First-principles data

When tetragonal ZrMnGe$_2$ in P4/nmm is calculated with HSE06, the calculated band gap is 0.0 eV.
When tetragonal ZrW$_2$MoN$_2$ (110) in P4mm (d$_{slab}$ = 8.5 Å) is calculated with PBEsol, the calculated band gap is 0.0 eV.
When cubic TiTaW$_2$ (110) in F$\bar{4}$3m (d$_{slab}$ = 6.7 Å) is calculated with HSE06, the calculated band gap is 0.0 eV.
When monoclinic Rb$_2$SrSn$_2$Se$_4$ (100) in C2/m (d$_{slab}$ = 7.9 Å) is calculated with HSE06, the calculated band gap is 2.1 eV.
We ran HSE06 on Tb2Ni2Sn in P4/mbm and found that its calculated band gap is 0.0 eV.
We ran r2SCAN+rVV10 on monoclinic tantalum trisulfide (TaS$_3$) in P2$_1$/m and found that its calculated band gap is 0.2 eV. Measurements on TaS3 (phase not stated) find an optical gap of 0.16 eV (charge density wave state, full gap 2Delta, optical conductivity).
When monoclinic Be$_2$Ge$_2$PAs$_3$ in C2 is calculated with HSE06, the calculated band gap is 1.3 eV.
When CuFeCoGe2 in Pmma is calculated with HSE06, the calculated band gap is 0.0 eV.
When orthorhombic Mg$_3$LaY$_2$Ir$_3$ (010) in Amm2 (d$_{slab}$ = 18.8 Å) is calculated with HSE06, the calculated band gap is 0.0 eV.
We ran MS2 on monoclinic SrGe$_2$I$_3$Br$_3$ in Cm and found that its calculated band gap is 2.6 eV.
When a (100) film of HfAu4Ga (about 7 Å thick ({110} on the underlying tetragonal axes), with Ag for the outermost Au) is calculated with HSE06, the calculated band gap is 0.0 eV.
We ran HLE17 on orthorhombic LaPt$_2$Ge in Cmcm and found that its calculated band gap is 0.0 eV.
When rhombohedral La$_3$ScO$_6$ in R$\bar{3}$ is calculated with r²SCAN, the calculated band gap is 4.5 eV.
When an isolated sheet of trigonal FePd$_2$O$_6$ in P$\bar{3}$1m (thickness of 2 layers) is calculated with r2SCAN+rVV10, the calculated band gap is 0.0 eV.
When Li2RaGeTe4 in I-42m is calculated with MS0, the calculated band gap is 0.8 eV.
We ran HSE12s on rhombohedral InGa$_2$Al$_3$P$_6$ in R3 and found that its calculated band gap is 2.3 eV.
When a (010)-oriented film of AuAsTe (film thickness ~8 Å, plane indexed on the ordered lattice, Sb replacing the outermost As atoms) is calculated with HSE03, the calculated band gap is 0.0 eV.
We ran HISS on the (100) surface of Ruddlesden-Popper Sr2TiO4 in I4/mmm (9.7 Å film) and found that its calculated band gap is 4.0 eV. Experiment gives bulk Sr2TiO4 (I4/mmm) a band gap of 3.52 eV (powder, 295 K, diffuse reflectance).
When cubic MgZrPd$_2$ (110) in Fm$\bar{3}$m (d$_{slab}$ = 11.4 Å) is calculated with r²SCAN, the calculated band gap is 0.0 eV.
When tetragonal SrCa$_2$Zn$_2$ (100) in I4/mmm (d$_{slab}$ = 7.4 Å) is calculated with TM, the calculated band gap is 0.0 eV.
We ran HSE06 on the (010) surface of Zr2CoNi in P21/m (6.0 Å film) and found that its calculated band gap is 0.0 eV.
When orthorhombic HfPdAu$_2$ (001) in Pmmn (d$_{slab}$ = 20.0 Å) is calculated with LDA, the calculated band gap is 0.0 eV.
When Zr4TiC5 in I4/mmm is calculated with HSE06, the calculated band gap is 0.0 eV.
When tetragonal Mg$_4$ScSe$_5$ in I4/mmm is calculated with SOGGA, the calculated band gap is 0.0 eV.